Calculated properties

- rhombohedral nickel orthotellurate in R3: optB86b-vdW μ_spin(Ni) 1.47 μ_B; vs experimental value: ordered moment = 1.93 μB (for Ni, taken as equal on the three Ni sites, at 1.5 K, by neutron diffraction, on a powder)